Calculated properties

## hexagonal Na2NbS4V (space group P-6m2, hexagonal)
SevenNet-0 (machine-learned potential) results
volume: 18 Å³ per atom

## In5GaTe8 (space group I-4), +3% uniaxial strain along [001]
r2SCAN meta-GGA results
volume: 34 Å³ per atom

## rhombohedral AlCo4GeMn2 (space group R-3m, rhombohedral)
HSE06 hybrid DFT results
remark: doubtful
volume: 13 Å³ per atom

## Ag4Cd2SiGeS8 (space group Pm)
HSE06 hybrid DFT results
volume: 23 Å³ per atom

## rhombohedral CoNiSi2W2 (space group R-3m, rhombohedral)
r2SCAN+rVV10 results
volume: 14 Å³ per atom

## orthorhombic AgAl3Cu2Pt3 (space group Pmm2, orthorhombic)
MACE-MPA-0 (machine-learned potential) results
volume: 17 Å³ per atom

## Ca2RuNbO6 (space group C2/m)
DFT (PBEsol) results
volume: 12 Å³ per atom

## monoclinic Cd2O8SiSn2 (space group C2/m, monoclinic), at 7.5 gigapascals
MACE-MPA-0 (machine-learned potential) results
volume: 12 Å³ per atom

## monoclinic C4NbW2Zr (space group C2/m, monoclinic)
MACE-MPA-0 (machine-learned potential) results
volume: 11 Å³ per atom

## Mg4Sn3 (space group Immm)
PET-OMat-S (machine-learned potential) results
volume: 24 Å³ per atom

## orthorhombic ordered PbGe0.4Sn0.6 (space group Imm2, orthorhombic)
DFT (PBEsol) results
volume: 35 Å³ per atom

## cubic BrIn (space group Fm-3m, cubic)
DFT-LDA results
volume: 33 Å³ per atom
measured: BrIn (Cmcm): volume = 32.67 Å³/atom (diffraction)